KC3O5N4H (P-1): calculated and measured properties

### Volume
| source | value | notes |
|---|---|---|
| measured | 12.18 Å³/atom | 173 K, diffraction |
| r2SCAN | 12.36 Å³/atom | calculated |
| r2SCAN+rVV10 | 11.8 Å³/atom | calculated |